Computed values

ZnIn2GeN4 (Pc) by r²SCAN → calculated bandgap 0.82 eV
Al8SbP7 (F-43m) by DD-RSH-CAM with spin-orbit coupling → calculated bandgap 1.53 eV
orthorhombic Mg2GaPN4 (#31) by DD-r2SCANH with spin-orbit coupling → calculated bandgap 4.93 eV
cubic La2Zr2O7 (#227) by r2SCANh → calculated bandgap 5.45 eV
rhombohedral CsTe2O6 (#166) by HSE → calculated bandgap 1.76 eV; vs lab value: band gap = 1.36 eV (powder, diffuse reflectance)
triclinic Ag5In2Cl12 (#2) by HSE → calculated bandgap 0.57 eV
tetragonal YAgTe2 (#113) by DD-RSH-CAM with spin-orbit coupling → calculated bandgap 1.46 eV
rhombohedral Ag6CrCl12 (#148) by r²SCAN → calculated bandgap 0.00 eV
orthorhombic Ag2GeTe2S (#36) by HSE → calculated bandgap 0.68 eV
monoclinic Ba3Sn2P4 (#14) by HSE → calculated bandgap 1.34 eV
orthorhombic Zr3WN6 (#36) by DD-r2SCANH with spin-orbit coupling → calculated bandgap 2.64 eV
triclinic Sc4As2O9 (#1) by DD-r2SCANH with spin-orbit coupling → calculated bandgap 4.88 eV
scheelite-type NaYMo2O8 (#82) by an optimally tuned hybrid with spin-orbit coupling → calculated bandgap 5.28 eV
monoclinic ZrSe3 (#11) by r2SCAN+rVV10 → calculated bandgap 0.61 eV; vs lab value: optical gap = 1.2 eV (ZrSe3 type, optical absorption)
orthorhombic ordered Mg0.5Cd0.5Se (#33) by DD-r2SCANH with spin-orbit coupling → calculated bandgap 3.14 eV
CsNbB2O6 (Pmn21) by TASK → calculated bandgap 4.39 eV
tetragonal CuGa3As2Te2 (#115) by HSE → calculated bandgap 0.92 eV
Mg2Sn2As3P (C2) by HSE → calculated bandgap 1.49 eV
cubic ordered MgTe0.75Se0.25 (#215) by HSE → calculated bandgap 3.00 eV
rhombohedral Bi3S4 (#166) by optB86b-vdW → calculated bandgap 0.00 eV
orthorhombic CuGaTeS (#24) by HSE → calculated bandgap 1.36 eV
monoclinic Ca3NiSn3 (#12) by DFT-LDA → calculated bandgap 0.00 eV
kyanite (Al2SiO5) by DD-RSH-CAM → calculated bandgap 9.94 eV; vs lab value: band gap = 9.4 eV (kyanite, 300 K, normal-incidence specular reflectance)
luzonite-type InGa3P4 (P-43m) by DD-RSH-CAM with spin-orbit coupling → calculated bandgap 2.11 eV
tetragonal AgZn2AlO4 (#121) by an optimally tuned hybrid with spin-orbit coupling → calculated bandgap 3.33 eV
monoclinic CdZn2Te3 (#9) by HSE → calculated bandgap 1.94 eV
L12 Pd3Au (#221) by r²SCAN → calculated bandgap 0.00 eV
NaPt2Se3 (P63mc) by r2SCAN+rVV10 → calculated bandgap 1.13 eV
monoclinic Mg2V4O9 (#15) by HSE → calculated bandgap 2.14 eV
orthorhombic HgCdPCl (#51) by r2SCAN+rVV10 → calculated bandgap 2.05 eV
tetragonal SrBi2Ta2O9 by DD-r2SCANH with spin-orbit coupling → calculated bandgap 3.67 eV; vs lab value: SrBi2Ta2O9 (Cmc21): band gap = 3.94 eV (photoconductivity)
hexagonal Hf5NiSb3 (#193) by r²SCAN → calculated bandgap 0.00 eV